## ordered Rb0.5K0.5TlBr2 in P2/m, #10
DFT (LDA) results
volume: 34.2 Å³ per atom

## Be3N2 in P63/mmc, #194
PBEsol+D3(BJ) results
volume: 6.7 Å³ per atom
experiment: Be3N2 (Ia-3): volume 6.75 Å³/atom (diffraction)

## TaSi in Pnma
HSEsol+SOC results
volume: 14.9 Å³ per atom

## Ta2IrAl3 in P63/mmc, #194
DFT (r2SCAN) results
volume: 15.2 Å³ per atom